First-principles data

r2SCAN+rVV10 predicts that the (11-20) facet of In₂Al₃BiSb₄ (indium aluminum bismuth antimonide) (R3m, no. 160) has an ionization energy of 4.83 eV.

HSE06 gives LuMgCrO₄ (lutetium magnesium chromium oxide) (Imma, no. 74) a calculated band gap of 4.43 eV.

HSE06 gives CaLuTaN₃ (calcium lutetium tantalum nitride) (C2/m, no. 12) a net magnetic moment of 0.00 μB/atom.

r2SCAN+rVV10 gives Be₄Si₃S₁₀ (C222, no. 21) a shear modulus of 47 GPa and a Young's modulus of 113 GPa.

HSE06 gives wolframite-type MgMoO4 (P2/c) a calculated band gap of 4.09 eV. Measurements on MgMoO4 (C2/m) find an optical gap of 4.97 eV (the energy at which the edge's Urbach tails converge, from 100 to 500 K, by optical absorption, on a single crystal).

r2SCAN+rVV10 gives Tl₃TaSe₂ (thallium tantalum selenide) (R3m, no. 160) a formation energy of -0.49 eV/atom.

self-consistent phonons (a learned potential corrected by r2SCAN+rVV10, on DFT's structure as the potential relaxed it when warm) predicts that Mg₅Pd₅Sb (magnesium palladium antimonide) (P3m1, no. 156) (temperature: 300) has a lowest static frequency in the superlattice at 300 K by SCPH in a potential corrected to r2SCAN of 32 cm⁻¹, a static frequency of the softest mode that doubles the cell at 300 K by SCPH in a potential corrected to r2SCAN of 32 cm⁻¹, a static frequency of the lowest optical mode at Γ at 300 K by SCPH in a potential corrected to r2SCAN of 55 cm⁻¹, an anharmonicity σ, with zero-point motion, at 300 K by SCPH in a potential corrected to r2SCAN of 0.21, a volume at 300 K by SCPH in a potential corrected to r2SCAN of 17.17 Å³ per atom and a vibrational free energy at 300 K by SCPH in a potential corrected to r2SCAN of -20.0 meV per atom.

HSE06+D3 gives BaZn2Sb2 (Pnma) a calculated least direct gap of 0.33 eV, a density of 6.47 g/cm³ and an energy above competing phases of -54 meV/atom.